Simulation summary

Formula	Space group	System	Theory	Remark	Result	measured
Na6CdSn2	C2/m	-	AM05	-	electronic DOS in a window of about ±0.2 eV centered on the Fermi energy 0.151 states/eV per atom	-
Zr3O	P6_322, #182	(11-20)-plane biaxial strain: +1.5%	BEEF-vdW	-	electronic DOS in a window of about ±0.2 eV centered on the Fermi energy 0.727 states/eV per atom; E(ε) − E(0) 4.626 meV atom⁻¹; mean biaxial stress (tension positive) 2.714 GPa	-
HgCoS2	P6_3/mmc, #194	-	LDA	-	electronic DOS in a window of about ±0.2 eV centered on the Fermi energy 0.527 states/eV per atom	-
Ba2LaSbO6	P4/mmm, #123	same cell size and shape as Ba2TlSbO6	r2SCAN-L	-	electronic DOS in a window of about ±0.2 eV centered on the Fermi energy 0.189 states/eV per atom	-
Co2NiSn	P4/mmm, #123	-	GGA-PBEsol	-	electronic DOS in a window of about ±0.2 eV centered on the Fermi energy 1.318 states/eV per atom; mean magnitude of the group velocity on the Fermi surface 1.516 10⁵ m/s; spin polarisation near the Fermi level -77.29 %; VRH shear modulus G 84.15 GPa; modulus of elasticity (Hill average) 220.8 GPa; C11 275.9 GPa	-
Y4Au2ZnGa	R-3m	-	SOGGA	-	electronic DOS in a window of about ±0.2 eV centered on the Fermi energy 0.820 states/eV per atom	-
TaNb4Ru5	P2/m, #10	under an applied pressure of 7.5 GPa	r²SCAN	-	electronic DOS in a window of about ±0.2 eV centered on the Fermi energy 0.612 states/eV per atom	-
Hf5Te4	I4/m, #87	-	LDA	-	electronic DOS in a window of about ±0.2 eV centered on the Fermi energy 0.561 states/eV per atom	-
Au4Ag4Ge	I4/mmm, #139	-	r²SCAN	-	electronic DOS in a window of about ±0.2 eV centered on the Fermi energy 0.282 states/eV per atom	-
Pt2AgAuGa4	Pm, #6	-	HSE	-	electronic DOS in a window of about ±0.2 eV centered on the Fermi energy 0.210 states/eV per atom	-
CaMn2Sb2	P-3m1, #164	(0001)-plane biaxial strain: +3%	LDA (VWN)	not the ground state	electronic DOS in a window of about ±0.2 eV centered on the Fermi energy 1.205 states/eV per atom; spin polarisation near the Fermi level -46.62 %; maximum local spin moment 2.884 μ_B	unstrained CaMn2Sb2 (trigonal CaAl2Si2-type, P-3m1): ordered moment 2.8 μB (for Mn, neutron diffraction)
Sc2PdSb3	P-4m2, #115	+1.5% (001) biaxial strain, out-of-plane dimension fixed	SCAN	-	electronic DOS in a window of about ±0.2 eV centered on the Fermi energy 0.635 states/eV per atom	-
PbGe3	R3m, #160	-	vdW-DF3-opt2	-	electronic DOS in a window of about ±0.2 eV centered on the Fermi energy 0.137 states/eV per atom	-
V3NbCo2	P4/mmm, #123	-	SCAN+rVV10	-	electronic DOS in a window of about ±0.2 eV centered on the Fermi energy 0.935 states/eV per atom; spin polarisation near the Fermi level 28.46 %; maximum local spin moment 1.444 μ_B	-
TaMoCN	R-3m, #166	-	GGA-PBEsol	-	electronic DOS in a window of about ±0.2 eV centered on the Fermi energy 0.411 states/eV per atom	-
SrPdNiSi5	Imm2, #44	same cell size and shape as SrPdNiGa5	GGA-PBEsol	-	electronic DOS in a window of about ±0.2 eV centered on the Fermi energy 0.359 states/eV per atom	-
La4PSe3	I4/mmm, #139	-	optPBE-vdW	-	electronic DOS in a window of about ±0.2 eV centered on the Fermi energy 0.546 states/eV per atom	-
Co4Pt5Cd	P4/mmm, #123	same cell size and shape as Co4Pt5Zn	HSE	-	electronic DOS in a window of about ±0.2 eV centered on the Fermi energy 0.353 states/eV per atom; spin polarisation near the Fermi level -37.62 %; maximum local spin moment 2.353 μ_B	-
Ta4Pd3Au	Pm	-	MS-PBEl	-	electronic DOS in a window of about ±0.2 eV centered on the Fermi energy 0.677 states/eV per atom	-
PtAgF4	C2/m	-	vdW-DF-C09	-	electronic DOS in a window of about ±0.2 eV centered on the Fermi energy 0.698 states/eV per atom	-
SnSiC2	R3m	on the lattice of GeSiC2	rev-vdW-DF2	-	electronic DOS in a window of about ±0.2 eV centered on the Fermi energy 0.122 states/eV per atom	-
Hf2V3Rh	R-3m, #166	(0001)-plane biaxial strain: -0.5%	r²SCAN	-	electronic DOS in a window of about ±0.2 eV centered on the Fermi energy 0.567 states/eV per atom; E(ε) − E(0) 0.628 meV atom⁻¹; mean biaxial stress (tension positive) -1.233 GPa	-
Ti2WGe2	P4/mbm	-	GGA-PBEsol	-	electronic DOS in a window of about ±0.2 eV centered on the Fermi energy 0.383 states/eV per atom; VRH shear modulus G 95.97 GPa; modulus of elasticity (Hill average) 244.4 GPa; C11 298.6 GPa; C12 191.2 GPa; C13 109.0 GPa	-
VSe (vanadium(II) selenide)	P6_3/mmc, #194	-	TASK	not the ground state	electronic DOS in a window of about ±0.2 eV centered on the Fermi energy 0.257 states/eV per atom; mean magnitude of the group velocity on the Fermi surface 1.690 10⁵ m/s; spin polarisation near the Fermi level 100 %; maximum local spin moment 2.787 μ_B	-